C9H3Cl3N4O5 (P21): calculated and measured properties

Volume
- measured: 13.27 Å³/atom (120 K, diffraction)
- calculated, r2SCAN+rVV10: 12.74 Å³/atom